Formula	Space group	Case	Method	Remark	Highest spin moment of any atom [μB]	experiment
Al2IrFe	Fm-3m	-	WC	-	0.000	-
RuCoLa2O6(010) surface	P2_1/c	8.6 Å slab	DFT (PBE)	doubtful: differences from other cells or methods may come from unequal k-meshes, smearings or other settings	2.358	-
AlCr3O4Cl4	-	sheet	r2SCAN meta-GGA	-	2.902	-
RuPd3	P6_3/mmc	neutral interstitial B atom (B_i), 24 atoms per supercell	DFT (PBEsol)	doubtful: differences from other cells or methods may come from unequal k-meshes, smearings or other settings	0.724	-
MnTiBa2O6	P4/mmm	-	DFT (PBE)	not the ground state	2.747	-
MnMgS2(010) surface	Cm	3.6 Å slab	HSE06 hybrid DFT	not the ground state	4.447	-
LaP3O9	C222_1	N on the O site (N_O) (site 4 of 5), sublattice concentration 1/18	HSE06@PBE	doubtful: differences from other cells or methods may come from unequal k-meshes, smearings or other settings	0.282	-
FeCrO3	R-3	-	PBE+U	-	4.197	-
CdCl2-type NiCl2	R-3m	under -4.5% of biaxial strain in the (0001) plane	DFT (PBE)	-	1.449	unstrained NiCl2 (CdCl2 type, R-3m): ordered moment 2.11 μB (for Ni)
O3-CrKS2(11-20) surface	-	7.2 Å slab	DFT-LDA	-	3.113	-
MnCuSb	I-4m2	-	HSE06 hybrid DFT	-	4.287	MnCuSb (F-43m): ordered moment 3.4 μB (for Mn, 10 K, time-of-flight neutron powder diffraction refinement)
Al4PAs2Sb	Pmm2	neutral vacancy on the Sb sublattice (V_Sb), 32 atoms per supercell	r2SCAN meta-GGA	doubtful: the result may have an error that comes from the set-up or the analysis	0.063	-